Simulation summary

Crystal & Space group & Case & experimental value & Theory & Remark & Result \\
\hline
trigonal Al$_3$PAs$_2$ & P3m1, #156 & - & - & PBE+D3(BJ) & - & K$_0$ 78 GPa \\
orthorhombic Co$_3$NiSi$_8$ & Pmmm, #47 & +3% (001) biaxial strain & - & PBEsol & doubtful: the average over energy may be far from the value at the Fermi level itself, and can even change the other way & density of states within about 0.4 eV of the Fermi energy 0.285 states/eV per atom \\
scheelite-type hafnium germanate & - & - & - & HSE06@PBE & - & calculated E$_g$ (direct) 6.321 eV \\
monoclinic Si$_5$C$_3$ & Pm, #6 & uniaxial [100] strain of -1% & - & PET-MAD-S 1.6 (machine-learned potential) & - & elastic strain energy 1.293 meV/atom; σ (uniaxial, tension positive) -3.139 GPa \\
orthorhombic Pd$_2$Au & Cmcm, #63 & pressure: 8 GPa & - & EAM (force field) & - & volume 14.8 Å³/atom \\
rhombohedral ScInN$_2$ & R-3m, #166 & pressure: 4 GPa & - & r2SCAN & - & volume 11.8 Å³/atom \\
cubic MgAg$_2$In & Fm-3m, #225 & - & - & PBE & - & a 6.770 Å; mass density 7.598 g/cm^3; mean distance to the closest neighbouring atom 2.931 Å; shortest Ag–X distance (X in the first shell) 2.931 Å; distance from silver to the furthest atom in its first coordination sphere 2.931 Å \\
tetragonal Tc$_2$Al & I4/mmm, #139 & uniaxial [001] strain of -2.25% & - & PBEsol & - & lowest optical phonon frequency at Γ (imaginary shown as negative) 273.6 cm⁻¹ \\
VSnSe4 & - & sheet, -0.75% biaxial strain in its plane & - & PBE & - & magnetization M 0.15 Bohr magnetons per atom \\
orthorhombic TaMoSn$_2$S$_8$ & Pmm2, #25 & -0.5% (010) biaxial strain & - & r2SCAN+D3(BJ) & - & distance from tantalum to the furthest atom in its first coordination sphere 2.470 Å; (010) out-of-plane strain 0.227 % \\
Ru4RhCo3 & Pmm2 & -2% biaxial strain in the (001) plane & - & SevenNet-l3i5 (machine-learned potential) & - & elastic strain energy 10.80 meV/atom; mean in-plane normal stress in the tension-positive convention -6.890 GPa \\
tetragonal Zn$_4$GeSiO$_8$ & I-4, #82 & - & - & rigid-ion Morse (force field) & - & lowest optical phonon frequency at Γ (imaginary shown as negative) 108.7 cm⁻¹ \\
SiGe9 & Imm2 & - & - & Tersoff (force field) & - & volume 22.3 Å³/atom \\
orthorhombic Co$_2$PtPd & Cmmm, #65 & uniaxial [001] strain of +1% & - & EAM (force field) & - & σ (uniaxial, tension positive) 1.655 GPa \\
tetragonal SrBiNO$_2$ & I4/mcm, #140 & - & - & LDA & - & E$_f$ -1.35 eV per atom \\
monoclinic Sc$_3$In$_2$AlN$_6$ & Cm, #8 & - & - & SevenNet-l3i5+D3(BJ) (machine-learned potential) & - & G$_H$ 103.7 GPa; VRH Young's modulus 265.3 GPa \\
orthorhombic Pb$_2$HfSnO$_6$ & Pmm2, #25 & -2% (010) biaxial strain & - & r2SCAN & - & a 4.033 Å; b-axis length 5.879 Å; unit cell dimension c 5.752 Å; mass density 9.833 g/cm^3; mean distance to the closest neighbouring atom 2.097 Å; shortest Hf–X distance (X in the first shell) 2.014 Å \\
tetragonal ReMoO$_6$ & P4/mmm, #123 & - & - & PBE & doubtful & E$_f$ -1.77 eV per atom \\
SrCd2As2 & P-3m1 & - & - & r2SCAN & without LO-TO splitting & highest-frequency Γ mode without LO–TO splitting 165 cm⁻¹ \\
cubic AgMo$_3$ & Pm-3m, #221 & - & - & LDA & - & K$_0$ 261 GPa \\
cubic perovskite cesium tin fluoride & - & - & CsSnF3 (P21/c): volume 22.72 Å³/atom (296 K, diffraction) & PBEsol & - & volume 21.0 Å³/atom \\
C40 CrSi2 & P6222 & - & - & SevenNet-l3i5 (machine-learned potential) & - & lowest optical phonon frequency at Γ (imaginary shown as negative) 121.2 cm⁻¹ \\
monoclinic Cu$_3$PbO$_4$ & Cm, #8 & - & - & rev-vdW-DF2 & - & density of states within about 0.2 eV of the Fermi energy 0.338 states/eV per atom \\
cubic Co$_3$GaN & Pm-3m, #221 & - & - & PBEsol & - & density of states within about 0.2 eV of the Fermi energy 0.684 states/eV per atom; spin polarisation of the electronic states near the Fermi level -20.90 %; maximum local spin moment 0.782 μB \\
cubic SnSiO$_4$ & F-43m, #216 & - & - & PBE+U & - & volume 23.5 Å³/atom \\
orthorhombic KLaZr$_2$O$_6$ & Pmm2, #25 & - & - & PBE & - & volume 14.5 Å³/atom \\
monoclinic Pr$_2$Cr$_2$Co$_{15}$ & C2/m, #12 & - & - & PBE & - & volume 13.0 Å³/atom \\
TiCoCu2 & Pmmm & - & - & MACE-MPA-0 (machine-learned potential) & - & E$_f$ 0.00 eV per atom \\
tetragonal Cd$_3$SSe$_2$ & I-4m2, #119 & - & - & PBE & - & calculated E$_g$ (direct) 0.623 eV \\
cubic potassium antimonide & - & pressure: 3 GPa & - & PBE+D3 & - & m$_e$* 0.17 m₀ \\
cubic Ti$_3$NbN$_4$ & Pm-3m, #221 & - & - & r2SCAN & - & density of states within about 0.2 eV of the Fermi energy 0.423 states/eV per atom \\
monoclinic Pt$_2$Co$_2$GeSi$_3$ & Pm, #6 & +1.2% (001) biaxial strain & - & PET-MAD-S 1.6 (machine-learned potential) & - & elastic strain energy 3.442 meV/atom; mean in-plane normal stress in the tension-positive convention 3.292 GPa \\